Hg3(BO3)2 (R-3c): theory against experiment

Volume. Calculations give 14.05 Å³/atom with PBEsol, 13.89 Å³/atom with r2SCANh, 15.14 Å³/atom with PBE0, 13.97 Å³/atom with r2SCAN, 13.12 Å³/atom with PET-OMAD-S+D3(BJ) (machine-learned potential), 13.25 Å³/atom with r2SCAN+rVV10 and 14.19 Å³/atom with PBE+D3(BJ). In the lab it is 13.55 Å³/atom (293 K, diffraction).

Lattice constant c. Calculations give 13.26 Å with PBE+D3(BJ). In the lab it is 13.052 Å (293 K, diffraction).

Lattice constant a. Calculations give 9.029 Å with PBE+D3(BJ). Experiment gives 8.894 Å (293 K, diffraction).